YCrTeO<sub>6</sub> in P-31c
functional: DFT-r2SCAN
maximum magnetic moment on an individual atom: 2.39 Bohr magnetons
μ<sub>0M</sub>: 0.00 T
FM stabilisation energy against the most favourable competing order: -8 meV per magnetic atom

Er<sub>2</sub>RuIr<sub>3</sub> in P6<sub>3</sub>/mmc
functional: PBEsol+DMFT at 600 K with a fixed double counting, paramagnetic
remark: 4f levels left out; 4f moments left out
paramagnetic DMFT band gap: 0.0 eV
m*/m<sub>band</sub> (DMFT): 1.04
Sommerfeld constant per formula unit calculated within DMFT: 12.1 mJ/(mol K²)
equal-time local moment from DMFT: 1.543 Bohr magnetons
long-lived local magnetic moment (DMFT): 0.11 Bohr magnetons

Cu<sub>2</sub>Cr<sub>3</sub>TiS<sub>8</sub> in R-3m
functional: PBEsol+DMFT at 600 K with a fixed double counting
magnetic-ion PDOS normalized to the total DOS at the poorer DMFT gap edge (0 when the gap is absent or determined by a wide band): 0.00 %

orthorhombic LaFeO3 in Pnma
functional: r²SCAN+U+rVV10
maximum magnetic moment on an individual atom: 3.92 Bohr magnetons
μ<sub>0M</sub>: 0.00 T
FM stabilisation energy against the most favourable competing order: -246 meV per magnetic atom
experiment: ordered moment 4.6 μB (orthorhombic perovskite, for Fe), saturation magnetisation 0.008294 T (weak ferromagnetism of canted antiferromagnet)

LaIn5 in Immm
functional: DFT-r2SCAN
shear modulus: 23 GPa
modulus of elasticity in tension: 59 GPa

Sc<sub>2</sub>Zr in C2/m
functional: DFT-r2SCAN
remark: the magnetic order is undecided
maximum magnetic moment on an individual atom: 0.23 Bohr magnetons
μ<sub>0M</sub>: 0.10 T
absolute spin polarisation at the Fermi level: 29 %
FM stabilisation energy against the most favourable competing order: 1 meV per magnetic atom

LiCrSnO<sub>4</sub> in Imma
functional: DFT-HSE06
formation energy: -2.0 eV atom⁻¹

Ag<sub>2</sub>CdSiS<sub>4</sub> in Pmn2<sub>1</sub>
functional: DFT-r2SCAN
magnetic moment: 0.0 μB/atom

SiClF3 in Cmc21
functional: r²SCAN+rVV10
formation energy: -2.9 eV atom⁻¹

Co<sub>3</sub>In<sub>2</sub>Ge<sub>2</sub> in Immm
functional: PBEsol+DMFT at 600 K with a fixed double counting
magnetic-ion PDOS normalized to the total DOS at the poorer DMFT gap edge (0 when the gap is absent or determined by a wide band): 0.00 %

Au<sub>3</sub>PSe<sub>4</sub>(120) slab in Pmn2<sub>1</sub>
functional: DFT-r2SCAN
IP: 5.2 eV

M'-yttrium orthotantalate
functional: DFT-r2SCAN
magnetic moment: 0.0 μB/atom